r²SCAN gives RhGa [P2_13] a formation energy from the elements of -0.66 eV/atom. In experiments on RhGa (Pm-3m), the formation enthalpy is -146.4 kJ/mol (powder, high-temperature direct synthesis calorimetry).